Calculations on CdSnO$_3$ (R3c) with GGA-PBEsol yield a Debye temperature Θ$_D$ from the average sound velocity of 446.0 K. With r²SCAN, we obtain for a (001) slab of TiCo (about 8 Å thick, with Al for the outermost Co) an electronic density of states near the Fermi level (within about 0.2 eV) of 0.709 states/eV per atom. Calculations on RbVN2 (I-42d) with GGA-PBEsol yield an electron effective mass m* of 0.35 m_0. With optB88-vdW, we obtain for Cr$_3$Co$_5$ (Cmmm) a theoretical energy band gap of 0.00 eV. With SG4, we obtain for the (010) surface of Pb3SeTe2 (Pmmn) (12.7 Å film) (remark: doubtful: it includes the strain energy of another functional's geometry) a specific surface energy of 0.17 J m⁻². Calculations on the ordered Ta$_{0.2}$Nb$_{0.8}$Mo (110) surface (P4/mmm) (4.5 Å film) with r2SCAN+SOC yield an electronic density of states near the Fermi level (within about 0.2 eV) of 1.312 states/eV per atom. With MACE-MPA-0 (machine-learned potential), we obtain for Ta2Ni3 (P4/nmm) a C$_{44}$ of 90.73 GPa, a Hill-averaged Poisson ratio of 0.313, a polycrystalline longitudinal sound velocity of 4.651 km/s, a speed of sound (shear waves, polycrystal) of 2.426 km/s and a Debye temperature Θ$_D$ from the average sound velocity of 336.7 K. Calculations on Pu2SOF2 (P-4m2) with GGA-PBEsol yield an average volume per atom of 17.0 Å³ per atom. Calculations on beryllium replacing germanium (BeGe) in α-PbO2-type GeO$_2$ (1 in 16) with GGA-PBEsol yield a theoretical maximum bandgap in the neighbourhood of the Fermi energy of 1.834 eV and a theoretical HOMO-LUMO gap of 0.000 eV. In experiments on undoped GeO2 (rutile, P42/mnm), the band gap is 4.68 eV (10 K, optical absorption). With r²SCAN, we obtain for the neutral bismuth vacancy (VBi) in Zr$_2$BiO$_2$ (I4/mmm) (25-atom cell) a largest displacement of a host atom of 0.090 Å. With TM, we obtain for the neutral yttrium vacancy (VY) (6-fold site) in Y$_4$Ir$_4$Ga (C2/m) (27-atom cell) an electronic density of states near the Fermi level (within about 0.4 eV) of 0.611 states/eV per atom. With HSE, we obtain for an isolated sheet of HPbOI (C2/m) (2 layers) a valence band maximum below the vacuum level of 6.22 eV. With r2SCAN+D3(BJ), we obtain for Pb substituting for Ga (site 2 of 2) in gamma-GaSe (R3m) (1 in 14) a lattice parameter a of 3.799 Å, a mean distance between the dopant and its 4 nearest neighbours of 2.788 Å and a ΔV$_{atom}$/V$_{atom}$ of 2.879 %. With rev-vdW-DF2, we obtain for BaTeSe$_2$ (P4mm) an electronic density of states near the Fermi level (within about 0.4 eV) of 0.273 states/eV per atom. Calculations on CdO (Pm$\bar{3}$n) with N12 yield a ΔH$_f$ of -0.91 eV/atom. When CdO (monteponite, Fm-3m) is measured, the formation enthalpy is -61.7 kcal/mol (298 K). With SevenNet-0 (machine-learned potential), we obtain for MnFe$_2$PdNi$_2$ (P4/mmm) a bulk modulus K of 132 GPa. With r²SCAN, we obtain for silver replacing iridium (AgIr) (next to 12 Ir) in NbIr$_7$ (Fm$\bar{3}$m) (1 in 28) a lattice parameter a of 7.761 Å, a mean distance between the dopant and its 12 nearest neighbours of 2.803 Å and a ΔV$_{atom}$/V$_{atom}$ of 0.616 %. Calculations on the NbRh$_8$ (110) surface (I4/mmm) (11.4 Å film) with r2SCAN+SOC yield an electronic density of states near the Fermi level (within about 0.2 eV) of 1.274 states/eV per atom. With rev-vdW-DF2, we obtain for Ti$_5$Pd (P2/m) an electronic density of states near the Fermi level (within about 0.4 eV) of 1.437 states/eV per atom. With r²SCAN, we obtain for zirconium replacing vanadium (Zr$_{V}$) in VCoSi (P6$_3$mc) (1 in 12) an electronic density of states near the Fermi level (within about 0.4 eV) of 0.511 states/eV per atom. Calculations on Ca$_3$LaPt$_2$Si$_2$ (Pm) with GGA-PBEsol yield a theoretical energy band gap of 0.00 eV. Calculations on a (001) film of CoNi2 (about 12 Å thick ({111} on the underlying cubic axes), with Pt for the outermost Ni) with PBEsol+DMFT yield a largest paramagnetic-state d-shell local moment at long times of 1.315 μ_B, a maximum equal-time d-shell moment of 1.770 μ_B and a quasiparticle mass renormalisation of 2.504. With PET-OMat-S (machine-learned potential), we obtain for RuAgCu$_2$ (P3m1) an average volume per atom of 13.9 Å³ per atom. With r²SCAN, we obtain for Y$_3$GeTe$_2$ (Immm) an electronic density of states near the Fermi level (within about 0.4 eV) of 0.324 states/eV per atom. With HSE, we obtain for a neutral Sb-on-Mg antisite in KMg4Sb3 (P4/mmm) (32-atom cell) a theoretical HOMO-LUMO gap of 0.000 eV. Calculations on selenium replacing phosphorus (SeP) in PdWP$_2$ (P6$_3$/mmc) (1 in 16) with SevenNet-0 (machine-learned potential) yield a substitutional energy of 0.38 eV. With HSE, we obtain for Sr$_3$MgIn (Cmcm) an electronic density of states near the Fermi level (within about 0.2 eV) of 0.555 states/eV per atom. With BEEF-vdW, we obtain for neutral interstitial sulfur (S$_{i}$) in TaW$_3$S$_7$Te (P3m1) (36-atom cell) (remark: doubtful: the cells may differ in a second way, such as a distortion that only some of them made, so their differences needn't come from the stated change) an electronic density of states near the Fermi level (within about 0.4 eV) of 0.225 states/eV per atom. With GGA-PBEsol, we obtain for RbSrSb (P4/nmm) an electron effective mass m* of 0.21 m_0. With r2SCAN+SOC, we obtain for the IrB (100) surface (Cmcm) (10.1 Å film) a vacuum work function of 4.98 eV. Calculations on a neutral Ti-on-Ir antisite in HfTiIr4Zn2 (P4/mmm) (32-atom cell, from the pure elements) with vdW-DF-cx (remark: doubtful: it includes the strain energy of another functional's geometry) yield an E$_{form}$ of 1.55 eV. With r²SCAN, we obtain for V2PdAg (C2/m) a Debye temperature Θ$_D$ from the average sound velocity of 398.1 K.